First-principles data

DFT-LDA run on rhombohedral Ga2GeO6Zn (R3), in the unit cell of ZnIn2GeO6 finished: theoretical E_g^dir = 1.406 eV
WC run on RbGeCl3 (Pmn21) finished: theoretical E_g^dir = 3.503 eV; vs observed: RbGeCl3 (P21/m): optical gap = 3.9 eV (powder, UV-visible absorption edge)
TASK run on rhombohedral CdLaPS (R-3m) finished: theoretical E_g^dir = 1.526 eV
HSEsol run on rhombohedral AlHgSSb (R3m) finished: theoretical E_g^dir = 0.313 eV
HSE06 hybrid DFT run on Li2MgBr4 (Cmmm), +1.6% uniaxial strain along [010], other dimensions held finished: theoretical E_g^dir = 5.812 eV, strain energy = 0.589 meV atom⁻¹, σ (uniaxial, tension positive) = 0.491 GPa
HSE06+D3(BJ) run on monoclinic C7H3F2N (P21/m) finished: theoretical E_g^dir = 4.587 eV
HSEsol run on Ca3ScNSb2 (Immm), +1% uniaxial strain along [010] finished: theoretical E_g^dir = 0.697 eV
DSH run on rhombohedral zinc gallium tin oxide (ZnGa2SnO6) (R3) finished: theoretical E_g^dir = 4.856 eV
GW (G0W0 from r²SCAN) run on ZrTiSe2H2Br2 (R3m), -2.25% biaxial strain in the (0001) plane finished: theoretical E_g^dir = 2.664 eV
HSE06 hybrid DFT run on tetragonal Na2Se4SiZn (I-4), P = 2 GPa finished: theoretical E_g^dir = 3.351 eV, hole effective mass m_h* harmonically averaged over directions = 0.533 mₑ
DD-PBE0 run on monoclinic C4F12O5Sb2 (C2/c), P = 4 GPa finished: theoretical E_g^dir = 8.856 eV
B3PW91 run on hexagonal barium copper silver antimonide (Ba2CuAgSb2) (P-6m2) finished: theoretical E_g^dir = 1.320 eV